First-principles data

Calculations on LiCuS (P-42m, #111) with DFT-r2SCAN yield a magnetic moment of 0.0 μB per atom.

Calculations on CsInCl3 (Fm-3m) with r²SCAN+rVV10 yield a magnetic moment of 0.0 μB per atom.

As measured, Fe2O3 (R-3c) has a volume of 10.06 Å³/atom (diffraction). Calculations on Fe2O3 (Imma) with DFT-HSE06 yield a volume per atom of 11 Å^3/atom.

With DFT-r2SCAN, we obtain for U2Mn3Si (P63/mmc) (no spin) a calculated electronic band gap of 0.0 eV.

Calculations on Ta2O5 (C2, #5) with DFT-r2SCAN yield a magnetic moment of 0.0 μB per atom.

With r²SCAN+D4, we obtain for ScHSe2 (Cmc2_1, #36) a volume per atom of 23 Å^3/atom.

Calculations on K3SbSe3 (R3c) with DFT-HSE06 yield a calculated electronic band gap of 3.0 eV.

Calculations on VSiO3 (R-3, #148) with r²SCAN linear response yield a paramagnetic Curie temperature θ_p from linear-response theory of -1807 K and a magnon velocity from linear response of 90.4 km s⁻¹.